compound & space group & system & theory & remark & result & expt. \\
\hline
ordered Sn0.5Si0.5O2 & Cmmm, no. 65 & nitrogen replacing oxygen (N_O) (3-fold site), sublattice concentration 1/16 & PBE & - & total spin magnetic moment of the cell 1 Bohr magnetons; maximum site-projected spin moment 0.507 Bohr magnetons & - \\
2H-WSSe & - & two-dimensional crystal, 2-layer stack & revTPSS & - & calculated Eg 1.06 eV & WSSe (P3m1): optical gap 1.89 eV (film, 1 layer, 4 K, reflectance contrast and photoluminescence) \\
ordered In0.75Ga0.25P & Amm2, no. 38 & - & PBEsol & - & Hill shear modulus 35.65 GPa; Young's modulus E in the Hill approximation 91.43 GPa; νH 0.282; hardness (Vickers, empirical estimate) 5.383 GPa; longitudinal sound velocity vl (polycrystalline) 5.028 km/s; shear sound speed (polycrystalline) 2.769 km/s & - \\
TaWMo2 & Cmm2, no. 35 & - & r2SCAN+SOC & - & DOS within ~0.2 eV of EF 0.413 states/eV per atom; mean Fermi velocity ⟨vF⟩ 6.864 10⁵ m/s & - \\
CrB-type YGe & - & - & PBEsol & doubtful: it includes the strain energy of another functional's geometry & formation energy from the elements -0.96 eV per atom & - \\
MgCd2Zn3O6 & C2, no. 5 & - & SevenNet-0 (machine-learned potential) & - & incompressibility 115 GPa & - \\
AlB2-type manganese diboride & - & chlorine replacing boron (Cl_B), sublattice concentration 1/16 & PBE & - & DOS within ~0.4 eV of EF 0.403 states/eV per atom; degree of spin polarisation around EF 1.98 %; total spin magnetic moment of the cell 0.149 Bohr magnetons; maximum site-projected spin moment 2.810 Bohr magnetons & - \\
Ga3Ge2 & R-3m & neutral Ga vacancy (next to 6 Ga and 6 Ge), 35-atom cell, Ga-rich & r2SCAN & doubtful: it includes the strain energy of another functional's geometry & formation energy E_f -0.19 eV & - \\